First-principles data

Task: estimate the HSE06+D3 result for carbon disulfide [Pa3̄, cubic] (P = 2 GPa).
Answer: calculated bandgap energy 3.91 eV

Task: estimate the DFT (PBEsol) result for FeTi₂S₄ [Fd3̄m, cubic] (P = 4 GPa).
Answer: calculated bandgap energy 0.00 eV

Task: estimate the TASK result for Zn₄O₃S [I4̄2m, tetragonal].
Answer: calculated bandgap energy 2.17 eV

Q: What does HSE06 hybrid DFT give for Ruddlesden–Popper Sr₄Ti₃O₁₀ (P = 3 GPa)?
A: The calculated bandgap energy is 3.32 eV.
Experiment gives Sr4Ti3O10 (I4/mmm) a band gap of 3.39 eV (film, 49.3 nm, in the basal plane, ellipsometry and reflectivity).